When monoclinic ordered Sn$_{0.5}$Ge$_{0.1}$Si$_{0.4}$ (space group Cm) is calculated with optPBE-vdW (remark: doubtful: it includes the strain energy of another functional's geometry), the formation enthalpy is 0.15 eV atom⁻¹.
When Ni3In2Se2 (space group R-3m) (+1% uniaxial strain along [1-100]) is calculated with PET-OMAD-S (machine-learned potential), the V/N is 16.6 Å³ per atom.
When PbAg2GeO4 (space group I222) (at 8 GPa) is calculated with SCAN, the directionally averaged hole effective mass (harmonic mean) is 0.830 m0.
We ran PET-OMAD-S (machine-learned potential) on Re2GaC (space group P-6m2) (remark: without LO-TO splitting) and found that its highest-frequency Γ mode without LO–TO splitting is 681 cm^-1.
When tetragonal intermetallic CrFe$_{2}$Ni$_{5}$ (space group I4/mmm) (-3% biaxial strain in the (001) plane) is calculated with MEAM (force field), the strain energy is 17.19 meV/atom and the average in-plane stress (tensile positive) is -8.318 GPa.
When rhombohedral intermetallic Cu$_{5}$Sn (space group R32) (+2.25% shear strain between [1-100] and [0001]) is calculated with GGA-PBEsol, the density of states N(E) averaged over approximately E$_{F}$ ± 0.2 eV is 0.281 states/eV per atom, the strain energy is 1.059 meV/atom and the shear stress σ$_{s}$ is 1.179 GPa.
When rhombohedral cobalt nickel vanadium sulfide (Co$_{4}$NiVS$_{8}$) (space group R3m) (+1% biaxial strain in the (0001) plane) is calculated with r²SCAN, the V/N is 15.2 Å³ per atom.
When orthorhombic P$_{2}$S$_{3}$ (space group Pnma) is calculated with CAM-B3LYP (remark: doubtful), the R at 589 nm is 25.67 %, the optical constant n at 589 nm is 3.054 and the Im(ñ) at 589 nm is 0.000.
When orthorhombic Ti$_{2}$V$_{2}$CN$_{3}$ (space group Cmmm) (+3.6% uniaxial strain along [001], other dimensions held) is calculated with AM05, the density of states N(E) averaged over approximately E$_{F}$ ± 0.2 eV is 0.496 states/eV per atom.
We ran GGA-PBEsol on CoPt2Ni8 (space group C2/m) and found that its distance from cobalt to the closest atom in its first coordination shell is 2.438 Å and its maximum first-shell bond length around cobalt is 2.502 Å.
When Cr2AlInSe6 (space group Cm) (no spin) is calculated with DFT-LDA (remark: doubtful: it includes the strain energy of another functional's geometry), the energy referenced to the state obtained from a ferromagnetic (FM) initial guess is 554.8 meV per Cr atom.
When Hf2Cu2GeSiAs2 (space group P-4m2) is calculated with r²SCAN, the V/N is 16.1 Å³ per atom.
We ran OFR2 on trigonal TiNb$_{3}$CN$_{3}$ (space group P3m1) (-0.8% biaxial strain in the (0001) plane) and found that its density of states N(E) averaged over approximately E$_{F}$ ± 0.2 eV is 0.416 states/eV per atom, its strain energy is 1.419 meV/atom and its average in-plane stress (tensile positive) is -2.767 GPa.
We ran HSE on tetragonal intermetallic Sr$_{2}$Pd$_{3}$MgBi$_{4}$ (space group P-4m2) (remark: doubtful: it includes the strain energy of another functional's geometry) and found that its formation enthalpy is -0.72 eV atom⁻¹.
We ran r²SCAN on orthorhombic ZrSi$_{5}$Ge$_{6}$ (space group C222) and found that its V/N is 22.7 Å³ per atom.
We ran GGA-PBEsol on monoclinic intermetallic Fe$_{7}$Ni (space group P2/m) and found that its lowest ω$_{opt}$(Γ) (< 0 if imaginary) is 93.69 cm^-1.
We ran r²SCAN on rhombohedral intermetallic Nb$_{3}$Ru$_{4}$Zn (space group R-3m) and found that its compression modulus is 244 GPa.
We ran GGA-PBEsol on orthorhombic ordered In$_{0.5}$Ga$_{0.5}$Bi (space group Pmm2) and found that its ρ$_{calc}$ is 9.315 g/cm³, its average nearest-neighbor distance ⟨d$_{NN}$⟩ is 3.050 Å, its cell length a is 5.581 Å, its cell parameter along the b axis is 5.710 Å, its cell parameter along the c axis is 3.370 Å and its average Bi-site bond length (6 nearest neighbors) is 3.164 Å.
We ran TPSS on B2 SrTe (at 1 GPa) and found that its conduction-band effective mass is 0.36 m0.
We ran optPBE-vdW on orthorhombic magnesium nickel oxide (MgNi$_{2}$O$_{3}$) (space group Immm) (remark: not the ground state) and found that its density of states N(E) averaged over approximately E$_{F}$ ± 0.4 eV is 0.291 states/eV per atom, its spin polarization near E$_{F}$ is 10.15 % and its largest local magnetic moment (spin contribution) is 1.525 Bohr magnetons.
We ran GGA-PBEsol on orthorhombic ZrGeO$_{4}$ (space group Cmmm) and found that its conduction-band effective mass is 0.37 m0.
When Fe2Ni9Sn (space group P4/mmm) is calculated with MACE-MPA-0 (machine-learned potential), the lowest ω$_{opt}$(Γ) (< 0 if imaginary) is 98.36 cm^-1.
We ran PET-MAD-S 1.6 (machine-learned potential) on tetragonal barium molybdenum oxide (BaMoO$_{4}$) (space group I4$_{1}$/amd) (remark: without LO-TO splitting) and found that its highest-frequency Γ mode without LO–TO splitting is 901 cm^-1. In the lab, BaMoO4 (I41/a) shows a highest zone-centre phonon of 892 cm⁻¹ (spontaneous Raman).
When monoclinic cadmium niobium oxide (CdNb$_{2}$O$_{6}$) (space group C2/m) (-3.6% biaxial strain in the (001) plane) is calculated with TASK, the median optical transition energy E$_{med}$ is 8.849 eV.